DFT results

| Compound | Space group | lab value | Functional | Remark | Formation enthalpy [eV/atom] |
|---|---|---|---|---|---|
| InGa$_{2}$AlO$_{6}$ | R3, #146 | - | DFT-LDA | doubtful: it includes the strain energy of another functional's geometry | -2.4 |
| Ba$_{2}$ZnO$_{3}$ | C2/c, #15 | - | MACE-MPA-0 (machine-learned potential) | - | -2.3 |
| ordered Ga$_{0.2}$Al$_{0.8}$Sb | Imm2, #44 | - | PBEsol+D3 | doubtful: it includes the strain energy of another functional's geometry | -0.1 |
| ordered Hf$_{0.25}$Ti$_{0.75}$Si | Pmmm, #47 | - | WC | doubtful: it includes the strain energy of another functional's geometry | -0.6 |
| Al$_{2}$NP | P$\bar{6}$m2, #187 | - | r2SCAN meta-GGA | doubtful: it includes the strain energy of another functional's geometry | -0.1 |
| Sr3PSb | Pmm2 | - | DFT (PBEsol) | - | -0.8 |
| TiCo | R-3m | TiCo (Pm-3m): formation enthalpy -82.6 kJ/mol (298 K, direct synthesis calorimetry) | DFT-LDA | doubtful: it includes the strain energy of another functional's geometry | -0.1 |
| Cd$_{5}$ZnO$_{6}$ | P$\bar{3}$m1, #164 | - | MACE-MPA-0+D3(BJ) (machine-learned potential) | - | -1.2 |
| PbSi$_{2}$C$_{3}$ | P3m1, #156 | - | PET-OMat-S (machine-learned potential) | - | 0.5 |
| ordered Sc$_{0.6}$In$_{0.4}$N | I4/mmm, #139 | - | PET-MAD-S 1.6 (machine-learned potential) | - | -1.3 |
| ZrGeTe$_{4}$ | Cmc2$_{1}$, #36 | - | PBE+D3(BJ) | - | -0.5 |
| RuCoAl2 | I4/mmm | - | DFT (PBEsol) | - | -0.6 |
| Li$_{2}$FeCoO$_{4}$ | C2/m, #12 | - | DFT (PBEsol) | - | -1.5 |
| NiCu$_{3}$Al$_{4}$ | Pmmm, #47 | - | PET-OMat-S (machine-learned potential) | - | -0.3 |
| SiO2 | I41/amd | SiO2 (alpha quartz, P3121): formation enthalpy -910.94 kJ/mol | SCAN | doubtful: it includes the strain energy of another functional's geometry | -2.9 |
| ordered Hg$_{0.5}$Zn$_{0.5}$O | Cmmm, #65 | - | MACE-MPA-0 (machine-learned potential) | - | -0.9 |
| LiMgF$_{3}$ | Pm$\bar{3}$m, #221 | - | DFT-LDA | - | -3.0 |
| Ba$_{2}$PbHfO$_{6}$ | Fm$\bar{3}$m, #225 | - | PW91 | - | -2.6 |
| Li$_{2}$MgC$_{2}$O$_{6}$ | R$\bar{3}$, #148 | - | PW91 | doubtful: it includes the strain energy of another functional's geometry | -2.0 |
| Ba$_{2}$OBr$_{2}$ | Ibam, #72 | - | DFT-LDA | - | -2.8 |
| KTiPBr | R3m, #160 | - | DFT (PBEsol) | - | -0.9 |
| PbSnP2 | P3m1 | - | PBE+D3(BJ) | - | 0.1 |
| YTe | P$\bar{6}$m2, #187 | - | DFT (PBE) | - | -1.3 |
| Ba$_{2}$La$_{2}$CuO$_{6}$ | I4/mmm, #139 | - | vdW-DF-C09 | doubtful: it includes the strain energy of another functional's geometry | -2.8 |